First-principles data

| Formula | Space group | Case | Functional | Cell volume per atom [Å³ per atom] | experiment |
|---|---|---|---|---|---|
| PtS | P42/mmc | +2% uniaxial strain along [100] | GFN1-xTB (tight binding) | 19 | unstrained PtS (P42/mmc): volume = 18.36 Å³/atom (diffraction) |